First-principles data

formula & space group & system & functional & result & measured \\
\hline
Sn3TaTeSe7 & Pm & - & HISS & density of electronic states g(E) within roughly 0.4 eV on either side of the Fermi level 0.210 states/eV per atom & - \\
MoAu7 & P-6m2 & - & vdW-DF-C09 & density of electronic states g(E) within roughly 0.2 eV on either side of the Fermi level 0.623 states/eV per atom & - \\
Al2PSb & P3m1 & on the lattice of Ga2PSb & r²SCAN & modulus of rigidity (Hill average) 38.88 GPa; modulus of elasticity (Hill average) 98.89 GPa; elastic tensor component C$_{11}$ 128.3 GPa; elastic tensor component C$_{12}$ 47.52 GPa; elastic tensor component C$_{13}$ 36.08 GPa & - \\
BiAuCa & P6$_3$/mmc & - & r²SCAN & atomic volume 27.3 Å³/atom & BiAuCa (F-43m): volume 26.80 Å³/atom (diffraction) \\